Simulation summary

| compound | symmetry | system | method | remark | result | measured |
|---|---|---|---|---|---|---|
| rutile SnO₂ | - | at p = 6 GPa | DFT (LDA) | - | crystallographic density Dx 7.188 g/cm3; average nearest-neighbor distance ⟨dNN⟩ 2.022 Å; mean bond length between the Sn site and its 4 nearest neighbours 2.034 Å | SnO2 (tetragonal, P42/mnm) at ambient pressure: density 7 g/cm³ |
| SbNbSe₂Te₂ | #187 | - | PBE+D3(BJ) | - | crystallographic density Dx 7.144 g/cm3; average nearest-neighbor distance ⟨dNN⟩ 2.840 Å; a 3.492 Å; unit-cell edge length c 13.81 Å; mean bond length between the Sb site and its 12 nearest neighbours 3.283 Å | - |
| LaMn₂SbBi | #156 | - | DFT (LDA) | - | crystallographic density Dx 7.881 g/cm3; average nearest-neighbor distance ⟨dNN⟩ 2.696 Å; a 4.399 Å; unit-cell edge length c 7.286 Å; mean bond length between the La site and its 6 nearest neighbours 3.205 Å | - |
| Sc₂CuGeN₄ | #187 | - | DFT (PBEsol) | - | crystallographic density Dx 4.865 g/cm3; average nearest-neighbor distance ⟨dNN⟩ 2.007 Å; a 3.395 Å; unit-cell edge length c 9.648 Å; mean bond length between the Ge site and its 5 nearest neighbours 2.001 Å | - |
| PbZn2 | P63/mmc | - | DFT (PBEsol) | - | crystallographic density Dx 9.664 g/cm3; average nearest-neighbor distance ⟨dNN⟩ 2.855 Å; a 5.382 Å; unit-cell edge length c 9.261 Å; mean bond length between the Pb site and its 16 nearest neighbours 3.248 Å | - |
| MnFeO₃ | #161 | - | DFT (PBEsol) | not the ground state | crystallographic density Dx 5.569 g/cm3; average nearest-neighbor distance ⟨dNN⟩ 1.914 Å; a 4.951 Å; unit-cell edge length c 13.38 Å; mean bond length between the Mn site and its 6 nearest neighbours 1.935 Å | MnFeO3 (bixbyite, Ia-3): density 5.032 g/cm³ (X-ray) |
| NiRhCo₂ | #166 | - | DFT (PBEsol) | - | crystallographic density Dx 10.14 g/cm3; average nearest-neighbor distance ⟨dNN⟩ 2.474 Å; a 2.544 Å; unit-cell edge length c 24.50 Å; mean bond length between the Ni site and its 12 nearest neighbours 2.498 Å | - |
| Ta3Al2C3Si2 | R3m | - | DFT (PBEsol) | - | crystallographic density Dx 8.970 g/cm3; average nearest-neighbor distance ⟨dNN⟩ 2.234 Å; a 3.077 Å; unit-cell edge length c 46.66 Å; mean bond length between the Al site and its 3 nearest neighbours 2.051 Å | - |
| In4B2P3Sb3 | P3m1 | - | DFT (PBEsol) | - | crystallographic density Dx 5.370 g/cm3; average nearest-neighbor distance ⟨dNN⟩ 2.390 Å; a 4.056 Å; unit-cell edge length c 20.38 Å; mean bond length between the B site and its 4 nearest neighbours 2.359 Å | - |
| KSnAsCl₂ | #187 | - | DFT (PBE) | - | crystallographic density Dx 3.019 g/cm3; average nearest-neighbor distance ⟨dNN⟩ 2.798 Å; a 4.643 Å; unit-cell edge length c 8.947 Å; mean bond length between the Sn site and its 5 nearest neighbours 2.692 Å | - |
| Nb2CSi | Pmc21 | - | DFT (r2SCAN) | - | crystallographic density Dx 6.596 g/cm3; average nearest-neighbor distance ⟨dNN⟩ 2.227 Å; a 3.178 Å; length of lattice vector b 5.656 Å; unit-cell edge length c 6.328 Å; avg. 1NN shell distance (Nb site) 2.720 Å | - |
| Ca₂ZrSnO₆ | #160 | - | DFT (PBEsol) | - | crystallographic density Dx 4.702 g/cm3; average nearest-neighbor distance ⟨dNN⟩ 2.091 Å; a 5.720 Å; unit-cell edge length c 14.44 Å; mean bond length between the Ca site and its 3 nearest neighbours 2.402 Å | - |
| InAlSn₄O₂ | #187 | - | DFT (PBEsol) | - | crystallographic density Dx 6.352 g/cm3; average nearest-neighbor distance ⟨dNN⟩ 2.634 Å; a 3.243 Å; unit-cell edge length c 18.62 Å; mean bond length between the O site and its 6 nearest neighbours 2.712 Å | - |
| HfSiO₄ | #3 | - | DFT (r2SCAN) | - | crystallographic density Dx 4.882 g/cm3; average nearest-neighbor distance ⟨dNN⟩ 1.708 Å; a 5.850 Å; length of lattice vector b 5.548 Å; unit-cell edge length c 8.652 Å; conventional unit-cell parameter β 100.5 deg | HfSiO4 (hafnon, zircon type, I41/amd): density 7 g/cm³ |
| NaCuAlS₃ | #44 | - | DFT (PBE) | - | crystallographic density Dx 3.183 g/cm3; average nearest-neighbor distance ⟨dNN⟩ 2.336 Å; a 3.501 Å; length of lattice vector b 4.593 Å; unit-cell edge length c 13.61 Å; mean bond length between the Al site and its 7 nearest neighbours 2.673 Å | - |
| C14 ScFe₂ | - | - | DFT (PBE) | - | crystallographic density Dx 6.192 g/cm3; average nearest-neighbor distance ⟨dNN⟩ 2.589 Å; a 4.907 Å; unit-cell edge length c 8.057 Å; mean bond length between the Sc site and its 16 nearest neighbours 2.913 Å | a = 4.974, c = 8.135 Å (300 K, powder XRD) |